Simulation summary

Measurements on unstrained Si3N4 (Fd-3m) find a band gap of 5.05 eV. When willemite-II silicon nitride (+3.38% shear strain between [001] and [110]) is calculated with DFT (LDA), the calculated band-gap energy is 3.68 eV.

We ran DFT-PBE on ScGa2AlN4 in P-42m and found that its calculated band-gap energy is 2.40 eV.